Computed values

Q: What does PBEsol+SOC give for monoclinic ordered Hf0.5Ti0.5Se2 [P2_1/m, no. 11] (P21/m ordered phase, 25% dissimilar pairs) (remark: doubtful: it includes the strain energy of another functional's geometry)?
A: The formation energy is -1.1 eV/atom.

Q: What does TPSS give for γ-MgH2 [Pbcn] (-1% biaxial strain in the (001) plane)?
A: The hole mass (harmonic mean over directions) is 1.325 m_e.

Q: What does PET-OMAD-S+D3(BJ) (machine-learned potential) give for In4Se3S [P-6m2]?
A: The volume is 27 Å³/atom.

Task: estimate the DFT (PBEsol) result for monoclinic O2Zr [P2_1/c, no. 14] (under biaxial strain of +3% in the (001) plane).
Answer: volume 12 Å³/atom
As measured, unstrained O2Zr (P21/c) has a volume of 11.88 Å³/atom (diffraction).

Task: estimate the DFT (r2SCAN) result for monoclinic AsN3Sc4 [Cm, no. 8] (remark: doubtful).
Answer: hole mass (harmonic mean over directions) 1.072 m_e

Task: estimate the DFT (PBEsol) result for 4H-SZn.
Answer: lowest optical phonon at the zone centre (negative if imaginary) 56.81 cm⁻¹, mean electronic relative permittivity 6.029, long-wavelength refractive index (mean over directions) 2.455 and birefringence (extraordinary less ordinary index) 0.012
Experimentally, SZn (phase not stated) has an electronic permittivity of 5.17 and a refractive index of 2.4 (approximate). Experimentally, SZn (wurtzite, P63mc) has a size of the birefringence of 0.004 (single crystal, at 1400 nm).

Task: estimate the PBE0@PBE result for trigonal I6Pb2Sn [P3m1, no. 156] (under biaxial strain of +1.5% in the (0001) plane).
Answer: calculated smallest direct gap 3.271 eV

Task: estimate the PET-MAD-S 1.6 (machine-learned potential) result for fcc Hf.
Answer: longitudinal speed of sound in a polycrystal 2.929 km/s, transverse speed of sound in a polycrystal 1.449 km/s and elastic Debye temperature 171.6 K
As measured, Hf (P63/mmc) has a longitudinal speed of sound of 3840 m/s (polycrystal). As measured, Hf (hcp, P63/mmc) has a transverse speed of sound of 2000 m/s. As measured, Hf (phase not stated) has a Debye temperature of 252 K (low-temperature limit, approximate).

Q: What does WC give for cubic CuErSn [F-43m, no. 216] (same cell size and shape as ErAuSn)?
A: The density of states within about 0.2 eV of the Fermi level is 6.216 states/eV per atom, the mean Fermi velocity is 0.364 10⁵ m/s, the spin polarisation near the Fermi level is -93.98 % and the largest spin moment on one atom is 2.504 μB.

Task: estimate the PET-MAD-S 1.6+D3(BJ) (machine-learned potential) result for NaLiSe [P4/nmm].
Answer: shear modulus (Hill average) 20.10 GPa, Young's modulus (Hill average) 49.66 GPa, elastic constant C11 57.32 GPa, elastic constant C12 19.64 GPa, elastic constant C13 17.17 GPa and elastic constant C33 58.52 GPa

Task: estimate the PBE+U result for MgEuLaCu11 [Pmc21].
Answer: formation energy -0.1 eV/atom

Task: estimate the PBE+D3(BJ) result for AlGaAsP [Pmm2] (-1.2% biaxial strain in the (010) plane).
Answer: electron effective mass 0.36 m_e

Task: estimate the MACE-MPA-0 (machine-learned potential) result for Ba3ZrSn2O9 [P4/mmm].
Answer: bulk modulus 137 GPa

Q: What does MACE-MPA-0 (machine-learned potential) give for rhombohedral AlBi2O6Ru [R-3, no. 148]?
A: The shear modulus (Hill average) is 46.89 GPa, the Young's modulus (Hill average) is 123.6 GPa, the Poisson's ratio (Hill average) is 0.318, the longitudinal speed of sound in a polycrystal is 4.460 km/s, the transverse speed of sound in a polycrystal is 2.304 km/s and the elastic Debye temperature is 334.8 K.

Task: estimate the DFT (PBEsol) result for TlNbSn2 [P63mc] (on the lattice of TlNbGe2).
Answer: calculated band gap 0.0 eV

Task: estimate the MACE-MPA-0 (machine-learned potential) result for trigonal BGa2InSb4 [P3m1, no. 156].
Answer: bulk modulus 52 GPa

Task: estimate the DFT (PBEsol) result for tetragonal AlCoCuTi [P4mm, no. 99] (+1% axial strain along [100] at fixed cross-section).
Answer: mean distance to the nearest neighbour 2.503 Å, shortest distance from Cu to its first shell of neighbours 2.537 Å and longest distance from Cu to its first shell of neighbours 3.044 Å

Task: estimate the EAM (force field) result for L11 CuNi (at a pressure of 1.5 GPa) (remark: without LO-TO splitting).
Answer: highest zone-center phonon 292 cm-1

Q: What does DFT (PBEsol) give for tetragonal CuLaOSe [P4/nmm, no. 129] (under biaxial strain of +2% in the (001) plane)?
A: The strain normal to the (001) plane is -2.394 %.

Q: What does SevenNet-0 (machine-learned potential) give for trigonal As3BGaIn [P3m1, no. 156]?
A: The shear modulus (Hill average) is 21.88 GPa, the Young's modulus (Hill average) is 58.67 GPa, the elastic constant C11 is 88.16 GPa, the elastic constant C12 is 42.88 GPa, the elastic constant C13 is 44.25 GPa and the elastic constant C33 is 120.0 GPa.

Task: estimate the DFT (PBEsol) result for GaPb [C2/m].
Answer: formation energy 0.1 eV/atom

Q: What does DFT-LDA give for trigonal HgMn3S4 [P-3m1, no. 164] (at a pressure of 1.5 GPa)?
A: The magnetic moment is 0.2 μB/atom.

Q: What does DFT (PBE) give for SnGe2Te3 [I4/mmm]?
A: The formation energy is -0.1 eV/atom.

Q: What does DFT (PBE) give for wurtzite MgTe (at a pressure of 3 GPa)?
A: The static dielectric constant is 8.
Experiment gives MgTe (β, wurtzite, P63mc) at ambient pressure a static permittivity of 6.1.

Task: estimate the MACE-MPA-0 (machine-learned potential) result for IrNiSi4 [R-3m].
Answer: bulk modulus 169 GPa

Task: estimate the DFT (PBEsol) result for InBN2 [P3m1].
Answer: volume 10 Å³/atom

Q: What does DFT (PBEsol) give for Hf3W3Si2C4 [P3m1]?
A: The density of states within about 0.4 eV of the Fermi level is 0.445 states/eV per atom.

Task: estimate the SevenNet-l3i5 (machine-learned potential) result for rhombohedral ordered LiTa0.5Nb0.5O3 [R-3, no. 148].
Answer: volume 11 Å³/atom

Task: estimate the DFT (PBE) result for orthorhombic O6Si2Zr [C222, no. 21] (-2% strain applied along the [100] axis) (remark: doubtful).
Answer: hole mass (harmonic mean over directions) 2.027 m_e

Task: estimate the DFT (PBEsol) result for monoclinic BaBiO3 [C2/m, no. 12].
Answer: density 7.934 g/cm³, mean distance to the nearest neighbour 2.265 Å, lattice constant a 10.63 Å, lattice constant b 6.137 Å, lattice constant c 6.202 Å and β of the conventional cell 125.3 °
Measurements on BaBiO3 (C2/m) find a = 6.182, b = 6.136, c = 8.663 Å (monoclinic distorted perovskite, ceramic, 300 K, X-ray powder diffraction, on the paper's own axes). Measurements on BaBiO3 (orthorhombic) find a density of 7.88 g/cm³.

Q: What does PBE+D3(BJ) give for MgZn3S3Te [P3m1] (+3% uniaxial strain along [11-20])?
A: The energy relative to the unstrained cell is 3.785 meV/atom and the uniaxial stress, positive in tension is 1.796 GPa.

Task: estimate the DFT (PBE) result for rock-salt CeO (remark: doubtful).
Answer: density of states within about 0.2 eV of the Fermi level 1.537 states/eV per atom